Formula	Space group	System	Theory	Volume [Å³ per atom]	expt.
MoO6W	Amm2	(001) plane strained biaxially by +2%	revPBE	15	-
rocksalt NTi	Fm-3m	-3% [001] uniaxial strain	r²SCAN	9	unstrained NTi (Fm-3m): volume 9.51 Å³/atom (diffraction)
In4O4SSe	P-6m2	(0001) plane strained biaxially by -1%	LDA	15	-
C5Si4Ta	P3m1	(0001) plane strained biaxially by +0.75%	PET-OMat-S (machine-learned potential)	11	-
Al2AsInSb2	I-4m2	-	LDA	28	-
GeO4Sn	Cmmm	-0.75% [010] uniaxial strain	PBE	11	-
Y2AlGaO6	R3	-	PBE	12	-
HfTi2N3	I4/mmm	-	SevenNet-0 (machine-learned potential)	10	-
Al2LuO6Y	P2_1/c	-	r²SCAN	12	-
Cu2MgO4Si	P-3m1	at p = 4 GPa	rigid-ion Morse (force field)	11	-
HfO4Ti	Pc	+0.5% [100] uniaxial strain	MACE-MPA-0+D3(BJ) (machine-learned potential)	11	-
Ge4Hf3Sn	P-43m	-	MACE-MPA-0 (machine-learned potential)	29	-
WSiC2	Cm	-	r²SCAN	12	-
Al3BN4	Pm	at p = 8 GPa	PBE	9	-
AlGaIn2Sb4	P-4m2	+2% [001] uniaxial strain	PBEsol	32	-
FeNiPt	P3m1	(11-20) plane strained biaxially by +0.8%	EAM (force field)	12	-
yellow-phase CsI3Sn	Pnma	-	PBEsol	43	volume 43.59 Å³/atom (300 K, diffraction)
Ba2InPO6	P4/mmm	-	PET-OMat-S (machine-learned potential)	14	-
Ba2SnTiO6	Fm-3m	+1% uniaxial strain along [001]	rigid-ion Morse (force field)	13	-
La2InPbSi2	Imm2	-	MACE-MPA-0 (machine-learned potential)	27	-
Cu3Se4Ta	P-43m	-	PET-OMAD-S (machine-learned potential)	22	-
CdFeO2	P4/mmm	-	PBEsol	12	-
MgO	Fm-3m	-	PBEsol	9	volume 9.34 Å³/atom (diffraction)
Li2SrGa2	I4/mmm	-	SCAN	22	-